According to optB88-vdW, rhombohedral NiAl in R-3m, No. 166 has a V/N of 12.6 Å^3/atom. Measurements on NiAl (Pm-3m) find a volume of 11.96 Å³/atom (diffraction).

According to PBE+D3(BJ), NaCl-type BaTe (+2% biaxial strain parallel to (110)) has a V/N of 43.6 Å^3/atom. In the lab, unstrained BaTe (Fm-3m) shows a volume of 42.62 Å³/atom (diffraction).

According to DFT (PBEsol), NbVFe2Sb2 in P-4m2 has a V/N of 16.4 Å^3/atom.

At the DFT (r2SCAN) level, hexagonal SiSn in P-6m2, No. 187 shows a V/N of 27.1 Å^3/atom.

At the DFT (PBEsol) level, CsBiSe2 in R-3m shows a V/N of 33.1 Å^3/atom.

According to rev-vdW-DF2, cubic Mo in Im-3m, No. 229 has a V/N of 15.8 Å^3/atom. When Mo (Im-3m) is measured, the volume is 15.58 Å³/atom (diffraction).

At the DFT (PBEsol) level, cubic YCu in Pm-3m, No. 221 shows a V/N of 20.1 Å^3/atom.

According to DFT (r2SCAN), trigonal InAuPdSn in P3m1, No. 156 has a V/N of 21.2 Å^3/atom.

At the RPBE level, Al in Fm-3m (+0.5% uniaxial strain along [110]) shows a V/N of 16.8 Å^3/atom. In the lab, unstrained Al (Fm-3m) shows a volume of 16.60 Å³/atom (diffraction).

At the PBE+D3 level, antifluorite K2Te (-2% biaxial strain parallel to (001)) shows a V/N of 44.0 Å^3/atom. In the lab, unstrained K2Te (Fm-3m) shows a volume of 46.50 Å³/atom (diffraction).

According to PET-OMAD-S (machine-learned potential), zinc-blende ZnS in F-43m, No. 216 (pressurized to 5 GPa) has a V/N of 18.1 Å^3/atom. In the lab, ZnS (F-43m) at ambient pressure shows a volume of 20.51 Å³/atom (diffraction).

At the PET-OMAD-S (machine-learned potential) level, pyrite-type PdAs2 shows a V/N of 17.9 Å^3/atom. When it is measured, the volume is 17.81 Å³/atom (diffraction).